Calculated properties

As measured, Ga2I3 (P21/c) has a volume of 37.40 Å³/atom (diffraction). According to r2SCAN+rVV10, Ga$_2$I$_3$ (P2$_1$/c) has a volume per atom of 36.7 Å^3/atom.
According to r²SCAN, MgNi$_6$Zn$_6$ (Immm) has a volume per atom of 12.8 Å^3/atom.
At the r2SCAN+rVV10 level, C8H11Cl3CuN4O3 (P-1) shows a volume per atom of 10.7 Å^3/atom.
At the r2SCAN+rVV10 level, Tl$_3$TaSe$_3$S (R3m) shows a volume per atom of 29.9 Å^3/atom.
At the r²SCAN level, MgInGaSn (F$\bar{4}$3m) shows a volume per atom of 23.3 Å^3/atom.
According to r²SCAN, Ca$_2$Ti$_2$SnO$_8$ (C2/m) has a volume per atom of 12.9 Å^3/atom.
According to r²SCAN, Y2Ir4SnGe3 (P-4m2) has a volume per atom of 18.4 Å^3/atom.
At the r²SCAN level, CuZnAs (P6$_3$mc) shows a volume per atom of 17.7 Å^3/atom.
At the r²SCAN level, CuFeCr4Se4S4 (F-43m) shows a volume per atom of 18.9 Å^3/atom.
At the r²SCAN level, Sr$_3$MgTc$_2$O$_9$ (P$\bar{3}$m1) shows a volume per atom of 12.2 Å^3/atom.
In the lab, C8H16N2NiS2 (C2/c) shows a volume of 8.81 Å³/atom (296 K, diffraction). At the r2SCAN+rVV10 level, C8H16N2NiS2 (C2/c) shows a volume per atom of 8.5 Å^3/atom.
According to r²SCAN, LaPdAl3 (Pnma) has a volume per atom of 20.2 Å^3/atom.